Computed values

Sc$_{2}$Hf$_{4}$Ta$_{2}$C$_{7}$ (C2/m, no. 12) was studied in r2SCAN, where its D$_{calc}$ equals 10.61 g cm⁻³, its formation energy with respect to competing phases equals 66 meV/atom, its cohesive energy equals 7.72 eV atom⁻¹ and its density of states at the Fermi level equals 0.27 per eV per atom.

Within r2SCAN, Sc$_{3}$CuZn$_{2}$N (Fd$\bar{3}$m, no. 227) is found to have a bulk modulus B$_{0}$ of 113 GPa.

Within PBEsol, the (001) facet of Bi$_{6}$Cu$_{5}$O$_{12}$ (P$\bar{1}$, no. 2) is found to have an IP of 4.30 eV.

Within r2SCAN+D4, Bi$_{2}$PtO$_{4}$ (Cmce, no. 64) is found to have a bulk modulus B$_{0}$ of 45 GPa.

KGdHfO$_{4}$ (Pnma, no. 62) was studied in r2SCAN, where its bulk modulus B$_{0}$ equals 107 GPa.

The (110) facet of LiCu$_{15}$InB$_{15}$S$_{32}$ (P1, no. 1) was studied in r2SCAN, where its specific surface energy equals 0.33 J/m^2.

Ca$_{2}$BiSbO$_{6}$ (R3, no. 146) was studied in r2SCAN, where its net magnetization equals 0.00 μ_B/atom.

CoRhO3 (R3c) was studied in r2SCAN+U, where its net magnetization equals 0.40 μ_B/atom.

SrMnSiO$_{5}$ (P$\bar{1}$, no. 2) was studied in r2SCAN, where its site magnetic moment (max.) equals 2.36 μ_B, its μ_0M_s equals 0.00 T and its energy advantage of parallel spin alignment over the best alternative arrangement equals -36 meV per magnetic atom.

The (010) facet of AgAl$_{2}$F$_{7}$ (Imma, no. 74) was studied in r2SCAN, where its IP equals 7.61 eV.

RbB$_{3}$O$_{5}$ (P2$_{1}$2$_{1}$2$_{1}$, no. 19) was studied in r2SCAN, where its atomic volume equals 12.5 Å³ per atom. In experiments on it, the volume is 12.75 Å³/atom (diffraction).

K$_{3}$Na$_{2}$In$_{4}$I$_{9}$ (Immm, no. 71) was studied in r2SCAN+rVV10, where its bulk modulus B$_{0}$ equals 17 GPa.